{"compound": "ZnInGaO4", "space_group": "R3m", "system": "Al on Zn's site, ordered model, charge +1, no free-carrier scattering, 1e20 defects/cm³, averaged over directions", "method": "PBEsol (partly with r2SCAN force constants) + T-matrix and Boltzmann transport", "remark": "the same calculation in r2SCAN missed its lab check on dopants that give free carriers; the real, disordered material conducts heat much less well", "κ_lat at room temperature with the defects modeled as pure mass disorder [W/m-K]": 22.2}
{"compound": "a free-standing (110) film of 8 cation layers cut from polar orthorhombic (Pca21) Hf0.5Zr0.5O2", "system": "polar axis c, Hf and Zr in alternate planes, with 3 HF taken up on each face per 37 Å² cell", "method": "LDA on r2SCAN+rVV10 geometries", "remark": "not checked against measurements; sensitive to the arrangement of H", "magnitude of the vacuum-level step across the film [eV]": 0.01}
{"compound": "gas-phase conversion of TiI4 to Ti(SiH3)I3 via silylation by SiH4 with release of HI", "method": "ωB97X-D3(BJ)", "R_Ti–I (reacting bond in reactant 1) [Å]": 2.49, "Ti–I Mayer bond order in the first reactant (reacting bond)": 1.33, "Hirshfeld stockholder charge of the first reactant's titanium atom [e]": 0.17, "d(H–Si) of the reacting bond in the second reactant [Å]": 1.48, "Mayer bond order (MBO) of the reactive H–Si bond in the second reactant": 0.96}
{"compound": "Se(SiMe3)2 adsorbed on α-cristobalite SiO2(101) with 4.9 single silanols per nm²", "system": "undissociated, 0.61 molecules/nm²", "method": "rev-vdW-DF2//r2SCAN+rVV10", "remark": "the same calculation in r2SCAN+rVV10 missed its lab check", "adsorption energy (negative if bound) [eV]": -0.77}
{"compound": "the reaction B2* → 2 B* on Rh(211)", "method": "harmonic transition-state theory on optB88-vdW//rev-vdW-DF2", "remark": "the same calculation in rev-vdW-DF2 missed its lab check on barriers", "log10 k_fwd (s⁻¹) at 200 °C": 8.5, "log10 k_fwd (s⁻¹) at 300 °C": 9.3, "log10 k_fwd (s⁻¹) at 400 °C": 9.9, "log10 of the reverse rate coefficient in s⁻¹ per surface site at 300 °C, for unit coverages of the reacting species": 0.0}
{"compound": "dissociation of MoH2Cl into MoH2 and Cl in the gas phase", "method": "CCSD(T)//ωB97X-D3(BJ)", "remark": "not checked against measurements", "0 K bond dissociation energy [eV]": 3.91}
{"compound": "gadolinium-doped Al0.75Sc0.25N, rocksalt phase, doping level 16.7% of cation sites", "system": "no applied stress, one SQS realization with cell contents Al28Sc12Gd8N48", "method": "r²SCAN", "remark": "not checked against measurements", "lattice constant a [Å]": 4.383}
{"compound": "gas-phase dipolar dissociation e⁻ + P(SiH3) → SiH3⁺ + P⁻ + e⁻", "method": "PBE0-D3(BJ)//ωB97X-D3(BJ)", "remark": "not checked against measurements", "thermodynamic threshold energy at 0 K [eV]": 10.15}
{"compound": "CH3I/Mo(110) adsorption system", "method": "detailed balance with unit sticking on r2SCAN+rVV10//rev-vdW-DF2", "remark": "the same calculation in rev-vdW-DF2 missed its lab check on binding energies", "log10 of the rate constant for desorption in s⁻¹ at 200 °C": 0.6, "log10 of the rate constant for desorption in s⁻¹ at 300 °C": 3.1, "log10 of the rate constant for desorption in s⁻¹ at 400 °C": 4.8}
{"compound": "first intermediate in the aqueous cleavage of the Si-O bond of Si(OSiH3)2(OH)-OSiH3 (a cluster model of SiO2) by water (helped by NH4⁺)", "system": "3 further explicit waters, etchant at 1 mol/L, associative path; at this point: adduct", "method": "ωB97M-V/SMD//B3LYP-D4", "Wiberg bond index of the Si–O bond to the leaving group": 0.48, "IAO charge on the central Si atom [e]": 1.85, "leaving O atom charge (IAO) [e]": -0.97}
{"compound": "elementary step Al(CH3)F2* → Al(CH3)F* + F* at the Al/Co-terminated (110) surface of CoAl", "method": "rev-vdW-DF2", "length of the breaking Al-F bond in the transition state [Å]": 2.68, "rigid-slab imaginary frequency at the first-order saddle point, given as a positive number [cm⁻¹]": 122, "Bader charge on the adsorbate in the transition state (net) [e]": -0.45, "ΔZPE‡ (forward) [eV]": -0.02}
{"compound": "TaN", "space_group": "P-6m2", "system": "WC-type structure, in tension along [10-11], other stresses relaxed", "method": "RPBE", "tensile stress (true) at 12.5% extension [GPa]": 32.8, "tensile stress (true) at 13.8% extension [GPa]": 31.5, "tensile stress (true) at 15% extension [GPa]": 30.5}
{"compound": "wz-GaN:Zn,Mo with 12.5% Zn and 4.17% Mo as percentages of all cation sites", "system": "σ = 0, Ga40Zn6Mo2N48 SQS (one configuration), homogeneous P reversal, wurtzite → h-BN-like → inverted wurtzite", "method": "r2SCAN+rVV10", "remark": "not checked against measurements", "ΔE_sw (switching barrier) [meV per formula unit]": 365.9, "energy of the switched state referenced to the as-built state, dopants staying on the same sites [meV per formula unit]": 5.2, "P_sp (half the switching charge along c) [μC/cm2]": 132.1}
{"compound": "two-atom system of uncharged Ag and Ir in free space", "system": "lowest-energy state found, with respect to the isolated atoms", "method": "scalar-relativistic r2SCAN", "remark": "not checked against measurements; lacks spin-orbit coupling, which matters here", "potential energy of interaction with the atoms 1.1 Å apart [eV]": 168.0, "potential energy of interaction with the atoms 1.2 Å apart [eV]": 107.7, "potential energy of interaction with the atoms 1.3 Å apart [eV]": 68.92, "potential energy of interaction with the atoms 1.4 Å apart [eV]": 43.91, "potential energy of interaction with the atoms 1.5 Å apart [eV]": 27.77, "potential energy of interaction with the atoms 1.6 Å apart [eV]": 17.34}
{"compound": "CrB-type molybdenum monoboride", "system": "unit cell chosen so that c < a < b", "lab value": "a = 3.142, b = 8.496, c = 3.072 Å (on the paper's own axes)", "method": "RPBE", "a [Å]": 3.172, "lattice parameter b [Å]": 8.560, "c [Å]": 3.102}
{"compound": "alpha-germanium monotelluride", "space_group": "No. 160", "system": "point defect Cl_i", "method": "DD-RSH-CAM", "remark": "the guest may have taken a host atom's site", "nearest-neighbour Cl–Ge distance, charge state -1 [Å]": 2.30}
{"compound": "the gas-phase dissociative ionization e⁻ + NiCl2(C2H4) → NiCl2⁺ + C2H4 + 2 e⁻", "method": "r2SCAN-D4//ωB97X-D3(BJ)", "remark": "not checked against measurements; a ground state's spin is unsure", "thermodynamic threshold energy at 0 K [eV]": 12.00}
{"compound": "clean Cu(111)", "system": "reaction Ti(NMe2)4 → Ti(NMe2)3* + NMe2* (Ti(NMe2)4 = tetrakis(dimethylamido)titanium), simulation cell cross-section 0.88 nm²", "method": "RPBE//r2SCAN+rVV10", "remark": "r2SCAN+rVV10 missed its lab check on barriers; crowded by its periodic images", "activation barrier from the adsorbed state [eV]": 0.81, "transition-state energy relative to the separated reactants [eV]": 2.59}
{"compound": "reaction Ru(C6H6)(chd)* → Ru(cyclo[CCHCHCHCHCH])(chd)* + H* on Al-terminated RuAl(100)", "system": "chd: 1,3-cyclohexadiene", "method": "rev-vdW-DF2", "remark": "this method missed its lab check; the barrier may be too low, as DFT didn't follow the whole path", "activation barrier relative to the adsorbed reactant [eV]": 0.66, "E_TS − E(gas-phase reactant) [eV]": 0.03}
{"compound": "Sr2Pd3P3", "space_group": "No. 71", "system": "r2SCAN-optimized geometry with lattice parameters a < b < c", "method": "r2SCAN+SOC", "ballistic conductance per unit area across the (111) plane [×10¹⁵ S/m²]": 0.320}
{"compound": "amorphous In-Ga-Zn oxide (In:Ga:Zn = 1:3:6)", "system": "Zn atom (bonded to 4 O; to 5 O without the defect; 2.88 Å from the defect) at interstitial H (charge -1; as H on metal; nearest metals Zn at 1.6 Å, Zn at 1.7 Å, Ga at 2.3 Å, Zn at 2.9 Å and Zn at 3.0 Å)", "method": "LAK on r2SCAN geometries", "remark": "such values missed their lab check; a learned potential made the glass; usually not the lowest form at this charge", "⁶⁷Zn quadrupolar coupling constant C_Q [MHz]": 13.5}
{"compound": "monoclinic zirconium dioxide", "system": "point defect Re_Zr, overall spin moment 2 μB when the defect charge is +1, 3 μB when it is 0", "method": "HISS", "remark": "a lower electronic state was found; the host also self-traps holes; such values missed their lab check", "vertical emission energy for recombination of a valence band hole with the defect in charge state 0 [eV]": 1.84, "Franck-Condon photoionization energy for hole release from charge +1 [eV]": 5.15}
{"compound": "the aqueous cleavage of the Si-O bond of SiH(OH)2-OSiH3 (a cluster model of hydrogen silsesquioxane) by water", "system": "3 further explicit waters, in pure water, associative path", "method": "ωB97M-V/SMD//B3LYP-D4", "remark": "this method missed its lab check; in ωB97M-V/SMD it lies below a neighboring minimum, so is no barrier from that side", "ΔG_TS1 vs. isolated reactants (Si–O bond making plus 2 H transfers, T = 25 °C) [kJ mol⁻¹]": 82.1, "relative Gibbs energy of TS2 (Si-O cleavage and H transfer, 25 °C, separated reactants = 0) [kJ mol⁻¹]": 75.8}
{"compound": "amorphous multicomponent oxide with In, Ga and Zn cations in a mole ratio of 2:3:1", "system": "In atom (neighbours O at 2.03, 2.07, 2.09, 2.21 and 2.28 Å; nearest metal Zn at 2.93 Å; 2.31 Å from the defect) at an O vacancy (charge +1; the missing O was bonded to 1 In and 2 Ga; nearest metals Ga at 1.8 Å, Ga at 2.0 Å, In at 2.3 Å, Ga at 3.4 Å and Zn at 3.6 Å)", "method": "HSE06 on r2SCAN geometries", "remark": "a learned potential made the glass; this form is never the stable one in HSE06", "spin-up minus spin-down s-electron count in the atomic PAW sphere [electrons]": 0.005, "p-projected spin density integrated over the atomic PAW sphere [electrons]": 0.002, "on-site d spin population (PAW sphere) [electrons]": 0.003}